DFT results

When the GeSi2N4(010) surface [No. 11] (film thickness 5.9 Å) is calculated with GGA-PBE, the ionization potential is 6.2 eV.
When TiPtSiGe [Pmn21] is calculated with r2SCAN meta-GGA, the density of states N(E) averaged over approximately EF ± 0.2 eV is 0.374 states/eV per atom.
We ran PET-OMAD-S (machine-learned potential) on the B2 ScRu(110) surface [No. 221] (film thickness 6.7 Å) and found that its γ_surf is 2.1 J/m2.
When the W2Cr5(110) surface [No. 12] (film thickness 8.0 Å) is calculated with GGA-PBE (remark: doubtful: it includes the strain energy of another functional's geometry), the γ_surf is 3.4 J/m2.
When the (100) surface of matlockite-type SrFBr [P4/nmm] (4.2 Å film) is calculated with GGA-PBE, the E_vac − E_CBM is 2.5 eV.
When P_S (site 1 of 3) in Mo4S3Se5 [No. 156] (1 in every 9 substituted) is calculated with PBE+D3(BJ), the substitution energy E_sub is 1.7 eV.
When the (110) surface plane of CdO (cadmium monoxide) [No. 216] (film thickness 5.5 Å) is calculated with r2SCAN+D4 (remark: doubtful: it includes the strain energy of another functional's geometry), the γ_surf is 1.0 J/m2. In the lab, CdO (Fm-3m) shows a mean surface energy of 0.5 J/m² (rough surface enthalpy from heat of dissolution of powder, heat of solution calorimetry).
When O substituting for N in BAlN2 [P-4m2] (under -1% of biaxial strain in the (001) plane (on the ordered crystal's own axes), 6.25% O) is calculated with GGA-PBEsol, the unit-cell parameter a is 2.769 angstrom, the c-axis length is 4.168 angstrom, the mean dopant–neighbour distance over the 4 closest atoms is 1.894 angstrom and the ΔV_atom/V_atom is 0.125 %.
We ran PET-OMat-S+D3(BJ) (machine-learned potential) on α-plumbic oxide [No. 60] and found that its cell volume per atom is 14 A^3/atom. Experimentally, PbO2 (Pbcn) has a volume of 13.49 Å³/atom (diffraction).
We ran GGA-PBE on Cd_Ga in NaGaSi2O6 [No. 15] (1 in every 4 substituted) (remark: doubtful: a missing or small moment may come from starting with too little spin, or none) and found that its total spin magnetic moment of the cell is 0.000 Bohr magnetons and its maximum spin magnetic moment on a single atom is 0.000 Bohr magnetons.
When Ge_Al (next to 6 Al and 6 V) in TiV3Al2C2 [No. 156] (1 in every 8 substituted) is calculated with r2SCAN meta-GGA, the unit-cell parameter a is 2.924 angstrom, the c-axis length is 13.21 angstrom, the mean dopant–neighbour distance over the 12 closest atoms is 2.809 angstrom and the ΔV_atom/V_atom is -0.281 %.
When Cu2NiSn [No. 11] is calculated with GGA-PBEsol, the density of states N(E) averaged over approximately EF ± 0.2 eV is 0.428 states/eV per atom.
We ran PET-OMat-S+D3(BJ) (machine-learned potential) on the Ga3PAsSb(100) surface [No. 44] (film thickness 8.1 Å) and found that its γ_surf is 0.7 J/m2.
When the (110) surface of LaO [Fm-3m] (7.2 Å film) is calculated with GGA-PBEsol, the density of states N(E) averaged over approximately EF ± 0.2 eV is 0.784 states/eV per atom.
We ran r2SCAN meta-GGA on the (110) surface plane of cassiterite (tin(IV) oxide) (film thickness 6.8 Å) and found that its ionization potential is 8.1 eV. Measurements on SnO2 (rutile, P42/mnm) find an ionisation energy of 8.5 eV.
We ran rVV10 on C substituting for N (site 2 of 7) in Al4B4N7As [Pm] (7.14% C) (remark: doubtful: the k-mesh, or the interpolation on it, may be too coarse) and found that its density of states N(E) averaged over approximately EF ± 0.4 eV is 0.038 states/eV per atom.
We ran r2SCAN meta-GGA on the (110) surface of β-cristobalite SiO2 [I-42d] (12.5 Å film) and found that its E_vac − E_CBM is 4.3 eV. Measurements on SiO2 (amorphous) find an electron affinity of 0.9 eV (300 K, approximate).
We ran GGA-PBE on neutral v_Ge in Ta2SiGe [No. 44] (cell size N_atoms = 32) and found that its mean outward displacement of first-shell atoms from the defect site is -0.059 angstrom and its max. displacement of host atoms is 0.101 angstrom.
When a (100) film of Ga5As2Sb3 (about 8 Å thick ({110} on the underlying cubic axes), with N for the outermost As) is calculated with DFT-LDA, the ionization potential is 4.8 eV.
When a neutral Li interstitial in MgO [I4/mmm] (under -1.2% of biaxial strain in the (001) plane, 32-atom cell) is calculated with GGA-PBE, the max. displacement of host atoms is 0.258 angstrom.
We ran r2SCAN meta-GGA on Si_As in LaRhAs [No. 109] (dopant: Si, 25%) and found that its unit-cell parameter a is 4.231 angstrom, its c-axis length is 14.74 angstrom, its mean dopant–neighbour distance over the 3 closest atoms is 2.318 angstrom and its ΔV_atom/V_atom is -0.134 %.
When the fluorite-type cobalt disilicide(110) surface [No. 225] (film thickness 7.5 Å) is calculated with GGA-PBE (remark: doubtful: it includes the strain energy of another functional's geometry), the γ_surf is 1.7 J/m2.
We ran PBE+D3 on neutral v_In (next to 4 P) in In3P2As [No. 119] (pure-element reservoirs, 30-atom supercell) (remark: doubtful: it includes the strain energy of another functional's geometry) and found that its defect formation enthalpy ΔHf is 4.0 eV.
When a 2D form of LaYO2I2 [No. 74] (number of layers: 2) is calculated with PBE+D3(BJ), the mean nearest-neighbour distance is 2.645 angstrom, the thickness d from the bottommost to the topmost atom is 15.26 angstrom and the average spacing between adjacent layers is 9.119 angstrom.
When CsRbCd8As6 [No. 10] is calculated with PET-OMAD-S (machine-learned potential), the arithmetic mean of the Voigt and Reuss shear moduli is 18.50 GPa, the Young's modulus (Voigt–Reuss–Hill average) is 47.49 GPa, the frequency of the highest optical mode at Γ in the computed cell is 191.4 cm⁻¹, the alloy formation enthalpy from the R-3m parent compounds RbCd4As3 and CsCd4As3 is 1.374 meV atom⁻¹, the Hill-averaged Poisson ratio is 0.283 and the polycrystalline longitudinal sound velocity is 3.186 km/s.
When Ge_N (site 1 of 4) in YGa3N4 [No. 156] (dopant: Ge, 25%) is calculated with r2SCAN meta-GGA (remark: doubtful: the k-mesh, or the interpolation on it, may be too coarse), the total spin magnetic moment of the cell is 0.086 Bohr magnetons and the maximum spin magnetic moment on a single atom is 0.035 Bohr magnetons.
We ran AM05 on the RbLaO2(11-20) surface [No. 166] (film thickness 5.6 Å) and found that its γ_surf is 1.0 J/m2.
When the (010) surface of ScNbSi2 [Pmc21] (5.2 Å film) is calculated with GGA-PBE, the γ_surf is 1.9 J/m2.
We ran rev-vdW-DF2 on LiZnPTeSe3 [P1] and found that its cell volume per atom is 26 A^3/atom.
When the (110) surface plane of ZrSi2 (zirconium disilicide) [No. 70] (film thickness 11.0 Å) is calculated with rev-vdW-DF2 (remark: doubtful: it includes the strain energy of another functional's geometry), the γ_surf is 2.2 J/m2.
When YVAl6 [I4mm] is calculated with GGA-PBEsol, the K0 is 97 GPa.
We ran HSE03 on neutral v_Cd in CdZnSe2 [No. 26] (cell size N_atoms = 32) and found that its calculated largest Eg near the Fermi energy is 1.389 eV, its calculated electronic gap between occupied and empty levels is 0.000 eV, its total spin magnetic moment of the cell is 2 Bohr magnetons and its maximum spin magnetic moment on a single atom is 0.228 Bohr magnetons. Experimentally, undoped CdZnSe2 (alloy, F-43m) has a band gap of 2.1 eV (experimental value quoted from Adachi's 2009 compilation).